* NbV5Sn2 (space group P-4m2): r²SCAN+SOC (remark: doubtful: it includes the strain energy of another functional's geometry) E_f -0.10 eV atom⁻¹
* Sb2ScAlO6 (space group R3m): DFT (r2SCAN) average electron effective mass 0.52 m_e
* Nd2PtPdP2 (space group P-6m2), on the lattice of La2PtPdP2: hybrid DFT (HSE06) density of states within about 0.2 eV of the Fermi energy 0.203 states/eV per atom, spin polarization ratio near the Fermi energy 42.44 %, largest single-site spin moment (m_max) 3.061 Bohr magnetons
* anatase TiO2 (space group I41/amd), +1.6% uniaxial strain along [001], other dimensions held: DFT (r2SCAN) E_strain 1.887 meV atom⁻¹, uniaxial stress σ (positive in tension) 3.298 GPa
* α-AgGaO2, -1.5% uniaxial strain along [1-100]: BEEF-vdW calculated lowest direct band-gap energy E_dir 1.597 eV; vs lab value: unstrained AgGaO2 (Pna21): band gap = 2.19 eV (powder)
* CsKAg2O4 (space group C2): DFT (r2SCAN) shortest center-to-vertex distance in the Ag coordination polyhedron 1.993 Å, distance from silver to the furthest atom in its first coordination sphere 2.014 Å
* Y2ZrN3 (space group P-3m1), at 16 GPa: HSE12s lowest Γ-point phonon frequency excluding acoustic modes (imaginary reported as negative) 156.7 cm^-1
* Mg3ZnS3Se (space group P3m1): DFT (r2SCAN) ρ_calc 2.860 g/cm^3, nearest-neighbor distance averaged over all atoms 2.425 Å, unit cell dimension a 4.011 Å, lattice constant c 13.06 Å, Mg-site bond length averaged over the 4 nearest neighbours 2.474 Å
* WTiAl10 (space group P312): hybrid DFT (HSE06) atomic volume 15.6 A^3/atom
* YCu4Al2 (space group I4/mmm): PET-OMat-S (machine-learned potential) atomic volume 15.0 A^3/atom
* MgSnSeO6 (space group P312): DFT (LDA) atomic volume 10.7 A^3/atom
* Sc2Zr2Ag (space group I4/mmm): MACE-MPA-0 (machine-learned potential) lowest Γ-point phonon frequency excluding acoustic modes (imaginary reported as negative) 78.01 cm^-1